Band gap: calculated and measured

CrB-type TaB
- calculated, PBE: 0.00 eV
- calculated, LDA: 0.00 eV
- calculated, PBEsol: 0.00 eV
- measured: 0 eV (a metal, no gap)

GeBiSbTe4 (R-3m)
- calculated, PBEsol: 0.47 eV
- calculated, LDA: 0.25 eV
- calculated, r²SCAN: 0.59 eV
- measured: 0.2 eV (trigonal)

A-type Nd2O3
- calculated, LDA: 0.00 eV
- calculated, PBEsol: 0.00 eV
- calculated, PBE: 0.00 eV
- measured: 4.6 eV
- measured: 4.4 eV
- measured: 4.7 eV

half-Heusler LaPdBi
- calculated, PBE0: 1.03 eV
- calculated, LDA: 0.32 eV
- calculated, HSE06: 0.48 eV
- measured: 0.05 eV (polycrystal, thermal activation of resistivity above room temperature)
- measured: 0.05 eV (polycrystal, Arrhenius slope of high-temperature resistivity)

KBiP2S6 (P21)
- calculated, HSE06: 3.06 eV
- calculated, PBE: 2.23 eV
- calculated, r²SCAN: 2.53 eV
- measured: 2.3 eV (optical gap, give or take 0.1, at room temperature, by diffuse reflectance, on a powder)

BiCuOTe (P4/nmm)
- calculated, LDA: 0.00 eV
- calculated, PBEsol: 0.00 eV
- calculated, HSE06: 0.47 eV
- measured: 0.4 eV (optical measurement)

tetragonal BiCoO3
- calculated, PBE: 0.80 eV
- calculated, HSE06: 2.88 eV
- calculated, r²SCAN: 1.60 eV
- measured: 1.7 eV (tetragonal perovskite, powder, soft X-ray emission and absorption)

Na2Ga2SnS6 (Fdd2)
- calculated, r2SCAN+rVV10: 2.28 eV
- measured: 2.29 eV (α, orthorhombic)
- measured: 2.74 eV (α, orthorhombic)

La5Ge3 (P63/mcm)
- calculated, LDA: 0.00 eV
- calculated, PBE: 0.00 eV
- calculated, PBEsol: 0.00 eV
- measured: 0 eV (metallic, no gap)

Ag2Nb4O11 (R3c)
- calculated, r²SCAN: 2.72 eV
- calculated, HSE06: 3.83 eV
- measured: 3.1 eV

Bi2Te2S (R-3m)
- calculated, HSE06: 0.44 eV
- calculated, HSE06+D3: 0.44 eV
- calculated, GW (G₀W₀@PBE): 0.33 eV
- measured: 0.22 eV (polycrystal, from the Seebeck coefficient against temperature)

RbIO3 (R3m)
- calculated, GW (G₀W₀@r2SCAN): 5.12 eV
- calculated, PBEsol: 2.42 eV
- calculated, r²SCAN: 3.23 eV
- measured: 4.0 eV (powder)

Nb5Sb4 (I4/m)
- calculated, PBEsol: 0.00 eV
- calculated, r²SCAN: 0.00 eV
- calculated, r2SCAN+rVV10: 0.00 eV
- measured: 0 eV (a metal, no gap)

TaRhP (Pnma)
- calculated, HSE06: 0.00 eV
- calculated, r2SCAN+D3(BJ)-ATM: 0.00 eV
- calculated, PBEsol: 0.00 eV
- measured: 0 eV (C37 (Co2Si type), a metal, no gap)

Li2CdSnSe4 (Pna21)
- calculated, r2SCAN+rVV10: 1.99 eV
- calculated, HSE06: 2.51 eV
- measured: 2.2 eV (powder, diffuse reflectance)

NbFeSb half-Heusler
- calculated, LDA: 0.51 eV
- calculated, GW (G₀W₀@LDA): 0.30 eV
- calculated, PBE0: 1.95 eV
- measured: 0.41 eV (room-temperature FTIR reflectance)
- measured: 0.51 eV (at an unstated temperature, from high-temperature transport measurements)